Task: estimate the revPBE result for baddeleyite TiO2 (-1% biaxial strain in the (010) plane).
Answer: volume 10 Å³/atom
Experiment gives unstrained TiO2 (P21/c) a volume of 8.68 Å³/atom (diffraction).

Task: estimate the PBE+D4 result for AlSb.
Answer: volume 29 Å³/atom
As measured, it has a volume of 28.86 Å³/atom (diffraction).

Q: What does MACE-MPA-0 (machine-learned potential) give for NaCuO [I4/mmm] (+2% biaxial strain in the (001) plane)?
A: The volume is 16 Å³/atom.
Measurements on unstrained NaCuO (I4/mmm) find a volume of 15.27 Å³/atom (diffraction).

Task: estimate the PET-OMAD-S (machine-learned potential) result for Ni2Al [P-3m1] (-1% biaxial strain in the (11-20) plane).
Answer: volume 11 Å³/atom